{"formula": "Pd₃Cu₇", "sg": "C2/m, monoclinic", "case": "+2.4% [001] uniaxial strain", "xc": "GGA-PBEsol", "volume per atom [A^3/atom]": 12.5}
{"formula": "BaYSe₂H", "sg": "P4/mmm, tetragonal", "case": "lattice parameters set to BaYSe₂F values", "xc": "HSE", "computed electronic band gap [eV]": 2.40}
{"formula": "ZrHg₂Sb", "sg": "I-4m2, tetragonal", "case": "(001)-plane biaxial strain: -2.4%, cell clamped out of plane", "xc": "LDA", "computed electronic band gap [eV]": 0.00}
{"formula": "MgHfBi", "sg": "P4/nmm, tetragonal", "xc": "PET-OMat-S (machine-learned potential)", "volume per atom [A^3/atom]": 24.5}
{"formula": "Sr₃MnN₃", "sg": "P6₃/m, hexagonal", "case": "ferromagnetic order", "xc": "mBEEF", "magnetic moment [μB/atom]": 0.20}
{"formula": "HfZr2VN4", "sg": "Cm", "xc": "HISS", "largest local magnetic moment (spin contribution) [Bohr magnetons]": 2.039}
{"formula": "PuIr₂Si₂", "sg": "P4/nmm, tetragonal", "case": "+2.25% [110] uniaxial strain", "xc": "GGA-PBEsol", "remark": "not the ground state", "volume per atom [A^3/atom]": 16.6}
{"formula": "C₁₈H₁₀Se₂", "sg": "P2₁/c, monoclinic", "xc": "HSE06+D3(BJ)", "computed min. direct gap [eV]": 2.928, "directionally averaged hole effective mass (harmonic mean) [m_e]": 1.118, "polycrystalline shear modulus in the Voigt-Reuss-Hill approximation [GPa]": 4.49, "modulus of elasticity (Hill average) [GPa]": 11.97, "Poisson's ratio from the Hill-averaged bulk and shear moduli": 0.333}
{"formula": "LiScPb₂O₆", "sg": "R3, rhombohedral", "xc": "GGA-PBEsol", "remark": "doubtful", "average electronic part of the relative permittivity": 6.295, "static refractive index n(0) averaged over directions": 2.509}
{"formula": "K2ZrTiO6", "sg": "Cm", "case": "+0.8% uniaxial strain along [100]", "xc": "r²SCAN", "average electron effective mass [m_e]": 1.67}
{"formula": "COSe", "sg": "R3m, rhombohedral", "case": "biaxially strained by +4.5% in the (10-10) plane", "xc": "TASK", "computed electronic band gap [eV]": 5.40}
{"formula": "V₂Sn", "sg": "I4/mmm, tetragonal", "xc": "RPA@r2SCAN", "ΔH_f [eV/atom]": -0.16}
{"formula": "TaMoRuIr₅", "sg": "Pmm2, orthorhombic", "xc": "GGA-PBEsol", "ΔH_f [eV/atom]": -0.45}
{"formula": "Ca₃FeRuO₈", "sg": "R3m, rhombohedral", "xc": "v2-sregTM", "density of states within about 0.4 eV of the Fermi energy [states/eV per atom]": 0.350, "spin polarization P close to the Fermi level [%]": 2.60, "largest local magnetic moment (spin contribution) [Bohr magnetons]": 2.955}
{"formula": "Hf₃ZrO₈", "sg": "I-42m, tetragonal", "case": "biaxially strained by +2% in the (001) plane", "xc": "LAK", "average electron effective mass [m_e]": 0.89}
{"formula": "NbMo₂O₆", "sg": "P4₂/mnm, tetragonal", "xc": "r²SCAN", "ΔH_f [eV/atom]": -2.33}
{"formula": "Ca2HfTiO6", "sg": "I4/m", "case": "at 6 GPa", "xc": "HSE", "remark": "doubtful", "directionally averaged hole effective mass (harmonic mean) [m_e]": 0.702}
{"formula": "BaMgAl₃", "sg": "I-4m2, tetragonal", "xc": "HSE", "remark": "without LO-TO splitting", "highest Γ-point phonon frequency [cm^-1]": 316}
{"formula": "Fe₃Pt", "sg": "Pm-3n, cubic", "case": "parallel magnetic moments", "xc": "LDA", "volume per atom [A^3/atom]": 12.2, "experiment": "Fe3Pt (Pm-3m): volume 12.97 Å³/atom (diffraction)"}
{"formula": "In4GaAs5", "sg": "I-4", "xc": "r²SCAN", "ΔH_f [eV/atom]": -0.40}
{"formula": "RuCoAg2Al6", "sg": "P3m1", "xc": "HSE12", "density of states within about 0.2 eV of the Fermi energy [states/eV per atom]": 0.246}
{"formula": "Pt₂FePd", "sg": "Imm2, orthorhombic", "xc": "GGA-PBEsol", "ΔH_f [eV/atom]": -0.01}
{"formula": "silicon(IV) selenide (SiSe₂)", "sg": "P-3m1, trigonal", "xc": "r2SCAN+D3(BJ)", "polycrystalline shear modulus in the Voigt-Reuss-Hill approximation [GPa]": 29.16, "modulus of elasticity (Hill average) [GPa]": 71.34, "E − E(I-42d) [meV atom⁻¹]": 101.0, "Poisson's ratio from the Hill-averaged bulk and shear moduli": 0.223}
{"formula": "V₄N", "sg": "Pm-3m, cubic", "case": "(110)-plane biaxial strain: +1%, cell clamped out of plane", "xc": "r2SCAN+rVV10", "density of states within about 0.2 eV of the Fermi energy [states/eV per atom]": 1.157, "strain energy [meV atom⁻¹]": 3.353, "mean biaxial stress (tension positive) [GPa]": 4.435}